First-principles data

- SnHfPb₂O₆ (Pmm2), +3.6% biaxial strain in the (001) plane: DFT-PBEsol lattice constant a 4.244 Å, lattice constant b 8.440 Å, lattice constant c 4.064 Å, density 9.211 g/cm³, mean distance to the nearest neighbour 2.155 Å, shortest distance from O to its first shell of neighbours 1.982 Å
- CuNiCo (P3m1), -2.4% uniaxial strain along [11-20]: DFT-PBE lattice constant a 2.508 Å, lattice constant c 6.235 Å, density 9.016 g/cm³, mean distance to the nearest neighbour 2.443 Å, shortest distance from Co to its first shell of neighbours 2.443 Å, longest distance from Co to its first shell of neighbours 2.568 Å
- 2H-tantalum disulfide: PBE+D3(BJ) lattice constant a 3.301 Å, lattice constant c 11.71 Å, density 7.368 g/cm³, mean distance to the nearest neighbour 2.468 Å [measured: a = 3.315, c = 12.1 Å (2s), density = 6.86 g/cm³ (hexagonal)]
- Al₂Ba₃Si₂ (Immm): DFT-PBEsol lattice constant a 4.260 Å, lattice constant b 5.004 Å, lattice constant c 19.84 Å, density 4.100 g/cm³, mean distance to the nearest neighbour 2.931 Å, shortest distance from Si to its first shell of neighbours 2.524 Å [measured: a = 4.204, b = 5.081, c = 19.57 Å (diffraction, on the paper's own axes)]